Computed values

Calculations on lutetium aluminum indium oxide (Lu2AlInO6) (space group P2_1/c, no. 14) with r²SCAN yield a softest optical mode frequency at q = 0 (negative if unstable) of 74.69 1/cm, a mean electronic dielectric constant ε_∞ of 4.039 and a n_∞ (orientational average) of 2.010.
Calculations on In2Ga2AsP2Sb (space group P2, no. 3) with r²SCAN yield a softest optical mode frequency at q = 0 (negative if unstable) of 58.03 1/cm.
Calculations on the Pt-Al-Ga compound Pt9Al2Ga (space group P-3m1, no. 164) with PET-OMat-S (machine-learned potential) yield a softest optical mode frequency at q = 0 (negative if unstable) of 17.51 1/cm.
With r²SCAN, we obtain for lead magnesium tin telluride (Pb2MgSnTe4) (space group R3m, no. 160) (-2% biaxial strain in the (11-20) plane) a softest optical mode frequency at q = 0 (negative if unstable) of 28.56 1/cm.
Calculations on Co2AlGe (space group P4/mmm) (on the lattice of Co2AlSi) with HSE yield a softest optical mode frequency at q = 0 (negative if unstable) of 195.1 1/cm.
Calculations on V3Al (space group P4/mmm) (-0.8% biaxial strain in the (100) plane) with MACE-MPA-0 (machine-learned potential) yield a softest optical mode frequency at q = 0 (negative if unstable) of 142.8 1/cm.
With r²SCAN, we obtain for Zn2Al (space group Cmmm) a softest optical mode frequency at q = 0 (negative if unstable) of 95.73 1/cm.
Calculations on the Zr-In compound Zr8In (space group I4/mmm, no. 139) (on the lattice of Ti8In) with GGA-PBEsol yield a softest optical mode frequency at q = 0 (negative if unstable) of 88.50 1/cm.
Calculations on calcium zinc oxide (Ca3ZnO4) (space group Pm, no. 6) with GGA-PBEsol yield a softest optical mode frequency at q = 0 (negative if unstable) of 63.99 1/cm.
With PET-MAD-S 1.6 (machine-learned potential), we obtain for BaZnGeSi2 (space group I-4m2, no. 119) a softest optical mode frequency at q = 0 (negative if unstable) of 107.1 1/cm.
Calculations on Cd4SSe3 (space group R3m) (-1% biaxial strain in the (0001) plane) with HSE yield a softest optical mode frequency at q = 0 (negative if unstable) of 29.28 1/cm.
Calculations on 4H-stannic sulfide (space group P6_3mc, no. 186) with PET-OMat-S+D3(BJ) (machine-learned potential) yield a softest optical mode frequency at q = 0 (negative if unstable) of 27.38 1/cm.
Calculations on zirconium monotelluride (space group P-6m2, no. 187) (+1.5% uniaxial strain along [11-20]) with r²SCAN yield a softest optical mode frequency at q = 0 (negative if unstable) of 196.7 1/cm.
With optB88-vdW, we obtain for scandium gold sulfide (ScAuS2) (space group P3m1, no. 156) a softest optical mode frequency at q = 0 (negative if unstable) of -73.32 1/cm.
Calculations on wurtzite beryllium monoxide (+5.4% shear strain between [11-20] and [0001]) with GGA-PBEsol yield a softest optical mode frequency at q = 0 (negative if unstable) of 321.3 1/cm, a κ_l,avg (300 K) of 337.2 W/m·K, a basal-plane (⊥ c) lattice thermal conductivity at T = 300 K of 340.1 W/m·K, a lattice thermal conductivity parallel to c (300 K) of 331.6 W/m·K and an orientation-averaged phonon thermal conductivity at 300 K for isotopically pure material of 344.0 W/m·K. Measurements on unstrained BeO (P63mc) find a thermal conductivity of 210 W/(m K) (300 K). Measurements on unstrained BeO (alpha, P63mc) find a thermal conductivity of 2.72 W/(cm K) (300 K). Measurements on unstrained BeO (bromellite, P63mc) find a thermal conductivity of 370 W/(m K) (in the basal plane).
With GGA-PBEsol, we obtain for lead magnesium oxide (PbMgO2) (space group Pnma, no. 62) (at 8 GPa) a softest optical mode frequency at q = 0 (negative if unstable) of 48.67 1/cm, a mean electronic dielectric constant ε_∞ of 6.811 and a n_∞ (orientational average) of 2.610.
Calculations on NaCl-type indium monoarsenide (-2% biaxial strain in the (001) plane) with HSE yield a softest optical mode frequency at q = 0 (negative if unstable) of 76.48 1/cm.
With HISS+SOC, we obtain for CsK4CuO2S (space group P4/mmm) a softest optical mode frequency at q = 0 (negative if unstable) of 47.21 1/cm.
Calculations on iron disilicide (space group P4/mmm, no. 123) (-1% uniaxial strain along [001]) with HSEsol yield a softest optical mode frequency at q = 0 (negative if unstable) of 237.0 1/cm.
With r²SCAN, we obtain for Hg2SnGeP4 (space group I-4) a softest optical mode frequency at q = 0 (negative if unstable) of 37.76 1/cm.
With rVV10, we obtain for hafnium tin platinum selenide (Hf2SnPtSe8) (space group P2/m, no. 10) (+2.4% uniaxial strain along [100], other dimensions held) a softest optical mode frequency at q = 0 (negative if unstable) of -51.60 1/cm.
Calculations on GeSb2Se2Te2 (space group R-3m, no. 166) (+2% biaxial strain in the (10-10) plane) with r²SCAN yield a softest optical mode frequency at q = 0 (negative if unstable) of -69.68 1/cm.
With GGA-PBEsol, we obtain for In4NP3 (space group R3m, no. 160) a softest optical mode frequency at q = 0 (negative if unstable) of 40.28 1/cm.
Calculations on InGaPAs (space group Pmm2, no. 25) with r²SCAN yield a softest optical mode frequency at q = 0 (negative if unstable) of 48.58 1/cm.
Calculations on anatase titanium(IV) oxide (space group I4_1/amd, no. 141) with GGA-PBEsol yield a softest optical mode frequency at q = 0 (negative if unstable) of 134.1 1/cm, a κ_l,avg (300 K) of 9.454 W/m·K and a lattice thermal conductivity parallel to c (300 K) of 6.481 W/m·K. When TiO2 (I41/amd) is measured, the thermal conductivity is 4.3 W/(m K) (film, 345 nm, along c, 295 K, time-domain thermoreflectance). When TiO2 (anatase, I41/amd) is measured, the thermal conductivity is 5.7 W/(m K) (300 nm polycrystalline sputtered film, through-thickness, electrical conductivity below 3 S/m, pulsed light heating thermoreflectance).
With r²SCAN, we obtain for Nb4Mo (space group I4/m) (-0.5% biaxial strain in the (001) plane) a softest optical mode frequency at q = 0 (negative if unstable) of 161.8 1/cm.
Calculations on WGe2 (space group I4/mmm) (-1% biaxial strain in the (001) plane) with GGA-PBEsol yield a softest optical mode frequency at q = 0 (negative if unstable) of 180.2 1/cm.
Calculations on hafnium tin sulfide (HfSn2S6) (space group R-3, no. 148) (at 0.5 GPa) with r2SCAN+D3(BJ) yield a softest optical mode frequency at q = 0 (negative if unstable) of 33.82 1/cm.
With HSE, we obtain for famatinite In0.25Ga0.75As (at 6 GPa) a softest optical mode frequency at q = 0 (negative if unstable) of 63.42 1/cm.
Calculations on the La-Sc-Ni-Al compound LaScNi2Al4 (space group Amm2, no. 38) with GGA-PBEsol yield a softest optical mode frequency at q = 0 (negative if unstable) of 115.7 1/cm, an electron-phonon coupling parameter of 0.935 and an electronic mean free path at T = 300 K of 3.289 nm.
Calculations on Ta5Pt2 (space group I4/mmm) with GGA-PBEsol yield a softest optical mode frequency at q = 0 (negative if unstable) of 67.31 1/cm.
Calculations on magnesium cadmium oxide (MgCd2O3) (space group P-3m1, no. 164) (+1.5% biaxial strain in the (0001) plane) with r²SCAN yield a softest optical mode frequency at q = 0 (negative if unstable) of 97.21 1/cm, a κ_l,avg (300 K) of 5.331 W/m·K, a basal-plane (⊥ c) lattice thermal conductivity at T = 300 K of 5.293 W/m·K, a lattice thermal conductivity parallel to c (300 K) of 5.405 W/m·K and an orientation-averaged phonon thermal conductivity at 300 K for isotopically pure material of 5.404 W/m·K.